First-principles data

PBEsol+D3(BJ) gives trigonal ordered TlGaS₀.₅Te₁.₅ (space group P3m1) (remark: doubtful: it includes the strain energy of another functional's geometry) a ΔEf of -0.11 eV per atom. MACE-MPA-0 (machine-learned potential) gives tetragonal HfV₃Ru₄ (space group P4/mmm) a C44 of 74.24 GPa, a Poisson's ratio from the Hill-averaged bulk and shear moduli of 0.375, a vL (polycrystal) of 5.112 km s⁻¹, a shear sound speed (polycrystalline) of 2.286 km s⁻¹ and a Debye temperature ΘD from the average sound velocity of 315.0 K. Experimentally, Ti3Al (P63/mmc) has a resistivity of 118 μΩ cm (295 K) and a resistivity of 210 μΩ cm. r2SCAN predicts that tetragonal Ti₃Al (space group I4/mmm) has an ab-plane electron-phonon resistivity at 300 K of 37.32 μΩ-cm, a phonon-induced electrical resistivity in the c direction at 300 K of 100.6 μΩ-cm, an electron-phonon mass enhancement parameter λ of 0.418 and a mean free path of electrons at 300 K of 3.283 nm. r2SCAN predicts that trigonal Ba₂H₃Br (space group P3̄m1) (+4.5% shear deformation between [112̄0] and [11̄00]) has a ΔE vs. the undeformed cell of 2.907 meV per atom and a shearing stress of 0.946 GPa. MACE-MPA-0 (machine-learned potential) gives hexagonal MoN (space group P6₃/mmc) (+1% axial strain in the [0001] direction) a ΔE vs. the undeformed cell of 2.252 meV per atom and an applied uniaxial stress (σ > 0 for tension) of 7.217 GPa. HSE06 gives cubic Sr₆SnSiNF (space group F4̄3m) a density of 4.249 g/cc, an average nearest-neighbor distance of 2.747 Å, a length of lattice vector a of 10.33 Å and a ⟨d⟩ from the Si site to its 12 NNs of 3.654 Å. HSE06 gives tetragonal YScGa₂N₄ (space group P4/mmm) (at the lattice parameters of YScIn₂N₄) a mean density of states in a window of roughly ±0.2 eV centred on EF of 0.058 states/eV per atom. mTASK gives trigonal Pb₅SnS₄Se₂ (space group P3̄m1) (remark: doubtful) a mh* (harmonic average over directions) of 0.158 m_e. HSE06 predicts that Cu2HgSiS4 (space group Pc) has a shortest Hg–X distance (X in the first shell) of 2.530 Å and a longest Hg–neighbour distance in the first coordination sphere of 2.562 Å. r2SCAN gives trigonal Al₂NP (space group P3m1) (3 GPa) a lowest zone-center optical phonon frequency (negative if imaginary) of 68.98 1/cm. PBEsol predicts that monoclinic Al₂SSeTe (space group Cm) has a shear sound speed (polycrystalline) of 2.177 km s⁻¹ and a Debye temperature ΘD from the average sound velocity of 243.0 K. Experiment gives Mg0.25Zn0.75S (alloy, P63mc) a band gap of 3.95 eV (film, 300 K, optical transmission). HSE06 gives rhombohedral ordered Mg₀.₂₅Zn₀.₇₅S (space group R3m) a calculated minimum direct band gap of 3.417 eV.